Simulation summary

Calculations on Ti4CrMnInAl (R3m) with PBEsol+DMFT at 600 K with a fixed double counting, paramagnetic yield a theoretical paramagnetic-phase band gap from dynamical mean-field theory of 0.0 eV, an instantaneous local moment from dynamical mean-field theory of 3.09 Bohr magnetons and a long-time local moment from DMFT of 2.35 Bohr magnetons.
Calculations on MnFeRu2 (Pmm2) (double counting: fixed, bands: pbesol, kelvin: 600) with PBEsol+DMFT at 600 K with a fixed double counting, paramagnetic yield a theoretical paramagnetic-phase band gap from dynamical mean-field theory of 0.0 eV, a m*/m_DFT from DMFT of 2.84, a Sommerfeld constant per formula unit calculated within DMFT of 35.8 mJ/(mol K²), a largest dynamically screened local magnetic moment along a single axis in the paramagnetic phase (DMFT) of 1.97 Bohr magnetons and a largest instantaneous local magnetic moment along one axis from DMFT of 2.79 Bohr magnetons.
Calculations on Mn5Si3C (P6_3/mcm) (double counting: fixed, bands: r2scan, kelvin: 600) with r²SCAN+DMFT at 600 K with a fixed double counting, paramagnetic yield a theoretical paramagnetic-phase band gap from dynamical mean-field theory of 0.0 eV and a long-time local moment from DMFT of 0.80 Bohr magnetons.
Calculations on V2WMo (F-43m) with PBEsol+DMFT at 600 K with a fixed double counting, paramagnetic yield a theoretical paramagnetic-phase band gap from dynamical mean-field theory of 0.0 eV, a m*/m_DFT from DMFT of 1.19, a Sommerfeld constant per formula unit calculated within DMFT of 10.6 mJ/(mol K²), a largest instantaneous local magnetic moment along one axis from DMFT of 1.86 Bohr magnetons and a largest dynamically screened local magnetic moment along a single axis in the paramagnetic phase (DMFT) of 0.20 Bohr magnetons.
Calculations on Mn3Ge7 (Im-3m) (double counting: fixed, bands: pbesol, kelvin: 600) with PBEsol+DMFT at 600 K with a fixed double counting, paramagnetic yield a theoretical paramagnetic-phase band gap from dynamical mean-field theory of 0.0 eV, a m*/m_DFT from DMFT of 2.47, a Sommerfeld constant per formula unit calculated within DMFT of 62.2 mJ/(mol K²), a largest dynamically screened local magnetic moment along a single axis in the paramagnetic phase (DMFT) of 1.17 Bohr magnetons and a largest instantaneous local magnetic moment along one axis from DMFT of 2.20 Bohr magnetons.
With r²SCAN+DMFT at 600 K, paramagnetic, we obtain for BaYCu2O5 (P4/mmm) (double counting: following, bands: r2scan, kelvin: 600) a theoretical paramagnetic-phase band gap from dynamical mean-field theory of 0.0 eV.
Calculations on LuCr2Zn4 (I4/mmm) (double counting: fixed, bands: r2scan, kelvin: 600) with r²SCAN+DMFT at 600 K with a fixed double counting, paramagnetic yield a theoretical paramagnetic-phase band gap from dynamical mean-field theory of 0.0 eV, a largest dynamically screened local magnetic moment along a single axis in the paramagnetic phase (DMFT) of 1.72 Bohr magnetons and a largest instantaneous local magnetic moment along one axis from DMFT of 2.64 Bohr magnetons.
Calculations on Zr4MnBi2 (I4/mcm) (double counting: fixed, bands: pbesol, kelvin: 600) with PBEsol+DMFT at 600 K with a fixed double counting, paramagnetic yield a theoretical paramagnetic-phase band gap from dynamical mean-field theory of 0.0 eV, a m*/m_DFT from DMFT of 1.30, a Sommerfeld constant per formula unit calculated within DMFT of 27.4 mJ/(mol K²), a largest dynamically screened local magnetic moment along a single axis in the paramagnetic phase (DMFT) of 0.78 Bohr magnetons and a largest instantaneous local magnetic moment along one axis from DMFT of 2.23 Bohr magnetons.
With PBEsol+DMFT at 600 K with a fixed double counting, paramagnetic, we obtain for CoPdGe (P-62m) a theoretical paramagnetic-phase band gap from dynamical mean-field theory of 0.0 eV, a m*/m_DFT from DMFT of 1.85, a Sommerfeld constant per formula unit calculated within DMFT of 15.2 mJ/(mol K²), a largest instantaneous local magnetic moment along one axis from DMFT of 1.45 Bohr magnetons and a largest dynamically screened local magnetic moment along a single axis in the paramagnetic phase (DMFT) of 0.59 Bohr magnetons.
With r²SCAN+DMFT at 600 K with a fixed double counting, paramagnetic, we obtain for Nb3VN4 (P6_3/mmc) (double counting: fixed, bands: r2scan, kelvin: 600) a theoretical paramagnetic-phase band gap from dynamical mean-field theory of 0.0 eV and a largest dynamically screened local magnetic moment along a single axis in the paramagnetic phase (DMFT) of 1.33 Bohr magnetons.
Calculations on Sr3Ni8B8 (P-1) (double counting: fixed, bands: pbesol, kelvin: 600) with PBEsol+DMFT at 600 K with a fixed double counting, paramagnetic yield a theoretical paramagnetic-phase band gap from dynamical mean-field theory of 0.0 eV, a m*/m_DFT from DMFT of 1.17, a Sommerfeld constant per formula unit calculated within DMFT of 17.1 mJ/(mol K²), a largest dynamically screened local magnetic moment along a single axis in the paramagnetic phase (DMFT) of 0.05 Bohr magnetons and a largest instantaneous local magnetic moment along one axis from DMFT of 1.05 Bohr magnetons.
With PBEsol+DMFT at 600 K with a fixed double counting, paramagnetic, we obtain for CaCoCH (P4_2/mmc) (double counting: fixed, bands: pbesol, kelvin: 600) a theoretical paramagnetic-phase band gap from dynamical mean-field theory of 0.0 eV, a m*/m_DFT from DMFT of 1.60, a Sommerfeld constant per formula unit calculated within DMFT of 10.1 mJ/(mol K²), a largest dynamically screened local magnetic moment along a single axis in the paramagnetic phase (DMFT) of 0.35 Bohr magnetons and a largest instantaneous local magnetic moment along one axis from DMFT of 1.42 Bohr magnetons.
Calculations on Zn3V2N5 (Cmc2_1) (double counting: following, bands: pbesol, kelvin: 600) with PBEsol+DMFT at 600 K, paramagnetic yield a theoretical paramagnetic-phase band gap from dynamical mean-field theory of 0.0 eV, a m*/m_DFT from DMFT of 1.40, a Sommerfeld constant per formula unit calculated within DMFT of 15.1 mJ/(mol K²), a largest dynamically screened local magnetic moment along a single axis in the paramagnetic phase (DMFT) of 0.33 Bohr magnetons and a largest instantaneous local magnetic moment along one axis from DMFT of 1.61 Bohr magnetons.
Calculations on Sr3Ti2VN6 (Pmmn) (double counting: fixed, bands: pbesol, kelvin: 600) with PBEsol+DMFT at 600 K with a fixed double counting, paramagnetic yield a theoretical paramagnetic-phase band gap from dynamical mean-field theory of 0.0 eV, a m*/m_DFT from DMFT of 2.13, a Sommerfeld constant per formula unit calculated within DMFT of 8.3 mJ/(mol K²), a largest dynamically screened local magnetic moment along a single axis in the paramagnetic phase (DMFT) of 0.52 Bohr magnetons and a largest instantaneous local magnetic moment along one axis from DMFT of 1.67 Bohr magnetons.
Calculations on Mo2CoB2 (P4/mbm) (double counting: fixed, bands: r2scan, kelvin: 600) with r²SCAN+DMFT at 600 K with a fixed double counting, paramagnetic yield a theoretical paramagnetic-phase band gap from dynamical mean-field theory of 0.0 eV, a m*/m_DFT from DMFT of 1.31, a Sommerfeld constant per formula unit calculated within DMFT of 10.8 mJ/(mol K²), a largest dynamically screened local magnetic moment along a single axis in the paramagnetic phase (DMFT) of 0.28 Bohr magnetons and a largest instantaneous local magnetic moment along one axis from DMFT of 1.72 Bohr magnetons.
In the lab, CoTe2 (Pnnm) shows a band gap of 0 eV (a metal, no gap). Calculations on mattagamite (CoTe2) (double counting: fixed, bands: r2scan, kelvin: 600) with r²SCAN+DMFT at 600 K with a fixed double counting, paramagnetic yield a theoretical paramagnetic-phase band gap from dynamical mean-field theory of 0.0 eV, a largest dynamically screened local magnetic moment along a single axis in the paramagnetic phase (DMFT) of 0.58 Bohr magnetons and a largest instantaneous local magnetic moment along one axis from DMFT of 1.44 Bohr magnetons.
Calculations on V5Te4 (C2/m) (double counting: fixed, bands: r2scan, kelvin: 600) with r²SCAN+DMFT at 600 K with a fixed double counting, paramagnetic yield a theoretical paramagnetic-phase band gap from dynamical mean-field theory of 0.0 eV, a largest dynamically screened local magnetic moment along a single axis in the paramagnetic phase (DMFT) of 1.34 Bohr magnetons and a largest instantaneous local magnetic moment along one axis from DMFT of 2.24 Bohr magnetons.
With r²SCAN+DMFT at 600 K with a fixed double counting, paramagnetic, we obtain for LuFeBC (Pmc2_1) (double counting: fixed, bands: r2scan, kelvin: 600) a theoretical paramagnetic-phase band gap from dynamical mean-field theory of 0.0 eV, a largest dynamically screened local magnetic moment along a single axis in the paramagnetic phase (DMFT) of 0.80 Bohr magnetons and a largest instantaneous local magnetic moment along one axis from DMFT of 1.91 Bohr magnetons.
Calculations on Cr2Mn2Al (R-3m) (double counting: fixed, bands: pbesol, kelvin: 600) with PBEsol+DMFT at 600 K with a fixed double counting, paramagnetic yield a theoretical paramagnetic-phase band gap from dynamical mean-field theory of 0.0 eV, a m*/m_DFT from DMFT of 3.28, a Sommerfeld constant per formula unit calculated within DMFT of 32.0 mJ/(mol K²), a largest dynamically screened local magnetic moment along a single axis in the paramagnetic phase (DMFT) of 1.93 Bohr magnetons and a largest instantaneous local magnetic moment along one axis from DMFT of 2.77 Bohr magnetons.
With r²SCAN+DMFT at 600 K with a fixed double counting, paramagnetic, we obtain for Mn2NbAl (Fm-3m) (double counting: fixed, bands: r2scan, kelvin: 600) a theoretical paramagnetic-phase band gap from dynamical mean-field theory of 0.0 eV, a largest dynamically screened local magnetic moment along a single axis in the paramagnetic phase (DMFT) of 0.80 Bohr magnetons and a largest instantaneous local magnetic moment along one axis from DMFT of 2.02 Bohr magnetons.
Calculations on Ti3Pd8Zn2Sn3 (Pm-3m) with PBEsol+DMFT at 600 K with a fixed double counting, paramagnetic yield a theoretical paramagnetic-phase band gap from dynamical mean-field theory of 0.0 eV, a m*/m_DFT from DMFT of 1.17, a Sommerfeld constant per formula unit calculated within DMFT of 19.7 mJ/(mol K²), a largest instantaneous local magnetic moment along one axis from DMFT of 1.62 Bohr magnetons and a largest dynamically screened local magnetic moment along a single axis in the paramagnetic phase (DMFT) of 0.18 Bohr magnetons.
As measured, FeBi3 (phase not stated) has a band gap of 0 eV (a metal, no gap). With r²SCAN+DMFT at 600 K with a fixed double counting, paramagnetic, we obtain for FeBi3 (Pnma) (double counting: fixed, bands: r2scan, kelvin: 600) a theoretical paramagnetic-phase band gap from dynamical mean-field theory of 0.0 eV, a largest dynamically screened local magnetic moment along a single axis in the paramagnetic phase (DMFT) of 1.24 Bohr magnetons and a largest instantaneous local magnetic moment along one axis from DMFT of 2.09 Bohr magnetons.
With r²SCAN+DMFT at 600 K with a fixed double counting, paramagnetic, we obtain for Fe3RhAl4 (I4/mmm) (double counting: fixed, bands: r2scan, kelvin: 600) a theoretical paramagnetic-phase band gap from dynamical mean-field theory of 0.0 eV, a largest dynamically screened local magnetic moment along a single axis in the paramagnetic phase (DMFT) of 0.70 Bohr magnetons and a largest instantaneous local magnetic moment along one axis from DMFT of 1.74 Bohr magnetons.
With r²SCAN+DMFT at 600 K with a fixed double counting, paramagnetic, we obtain for Li4ZnTi8V4N17 (I4/m) (double counting: fixed, bands: r2scan, kelvin: 600) a theoretical paramagnetic-phase band gap from dynamical mean-field theory of 0.0 eV, a m*/m_DFT from DMFT of 1.25, a Sommerfeld constant per formula unit calculated within DMFT of 20.4 mJ/(mol K²), a largest dynamically screened local magnetic moment along a single axis in the paramagnetic phase (DMFT) of 0.23 Bohr magnetons and a largest instantaneous local magnetic moment along one axis from DMFT of 1.67 Bohr magnetons.
Calculations on Ti5Co2Pd13 (C2/m) (double counting: fixed, bands: pbesol, kelvin: 600) with PBEsol+DMFT at 600 K with a fixed double counting, paramagnetic yield a theoretical paramagnetic-phase band gap from dynamical mean-field theory of 0.0 eV, a m*/m_DFT from DMFT of 1.55, a Sommerfeld constant per formula unit calculated within DMFT of 37.4 mJ/(mol K²), a largest dynamically screened local magnetic moment along a single axis in the paramagnetic phase (DMFT) of 0.55 Bohr magnetons and a largest instantaneous local magnetic moment along one axis from DMFT of 1.62 Bohr magnetons.
Calculations on CrCoAl2 (P4/mmm) (double counting: fixed, bands: pbesol, kelvin: 600) with PBEsol+DMFT at 600 K with a fixed double counting, paramagnetic yield a theoretical paramagnetic-phase band gap from dynamical mean-field theory of 0.0 eV, a largest dynamically screened local magnetic moment along a single axis in the paramagnetic phase (DMFT) of 2.81 Bohr magnetons and a largest instantaneous local magnetic moment along one axis from DMFT of 3.24 Bohr magnetons.
With PBEsol+DMFT at 600 K with a fixed double counting, paramagnetic, we obtain for CoRu3 (P-6m2) a theoretical paramagnetic-phase band gap from dynamical mean-field theory of 0.0 eV, a m*/m_DFT from DMFT of 1.58, a Sommerfeld constant per formula unit calculated within DMFT of 18.4 mJ/(mol K²), a largest instantaneous local magnetic moment along one axis from DMFT of 1.62 Bohr magnetons and a largest dynamically screened local magnetic moment along a single axis in the paramagnetic phase (DMFT) of 0.59 Bohr magnetons.
Calculations on WFe4B2P (I4/mcm) (u: 6.6, double counting: fixed, bands: pbesol, kelvin: 600) with PBEsol+DMFT at 600 K with U = 6.6 eV, no U on the anions and a fixed double counting, paramagnetic yield a theoretical paramagnetic-phase band gap from dynamical mean-field theory of 0.0 eV, a m*/m_DFT from DMFT of 2.65, a Sommerfeld constant per formula unit calculated within DMFT of 106.0 mJ/(mol K²), a largest dynamically screened local magnetic moment along a single axis in the paramagnetic phase (DMFT) of 0.93 Bohr magnetons and a largest instantaneous local magnetic moment along one axis from DMFT of 1.94 Bohr magnetons.
With PBEsol+DMFT at 600 K with a fixed double counting, paramagnetic, we obtain for MnRu3Si4 (P1) a theoretical paramagnetic-phase band gap from dynamical mean-field theory of 0.0 eV, an instantaneous local moment from dynamical mean-field theory of 2.83 Bohr magnetons and a long-time local moment from DMFT of 2.36 Bohr magnetons.
Calculations on MoN9 (I4/m) (double counting: following, bands: r2scan, kelvin: 600) with r²SCAN+DMFT at 600 K, paramagnetic yield a theoretical paramagnetic-phase band gap from dynamical mean-field theory of 0.0 eV, a largest dynamically screened local magnetic moment along a single axis in the paramagnetic phase (DMFT) of 0.10 Bohr magnetons and a largest instantaneous local magnetic moment along one axis from DMFT of 1.50 Bohr magnetons.
With r²SCAN+DMFT at 600 K with a fixed double counting, paramagnetic, we obtain for CoPd3Zn4 (I4/mmm) (double counting: fixed, bands: r2scan, kelvin: 600) a theoretical paramagnetic-phase band gap from dynamical mean-field theory of 0.0 eV, a largest dynamically screened local magnetic moment along a single axis in the paramagnetic phase (DMFT) of 0.46 Bohr magnetons and a largest instantaneous local magnetic moment along one axis from DMFT of 1.33 Bohr magnetons.
With PBEsol+DMFT at 600 K with a fixed double counting, paramagnetic, we obtain for Ti2Fe3Al (P6_3/mmc) (double counting: fixed, bands: pbesol, kelvin: 600) a theoretical paramagnetic-phase band gap from dynamical mean-field theory of 0.0 eV, a m*/m_DFT from DMFT of 2.40, a Sommerfeld constant per formula unit calculated within DMFT of 101.3 mJ/(mol K²), a largest dynamically screened local magnetic moment along a single axis in the paramagnetic phase (DMFT) of 1.00 Bohr magnetons and a largest instantaneous local magnetic moment along one axis from DMFT of 1.99 Bohr magnetons.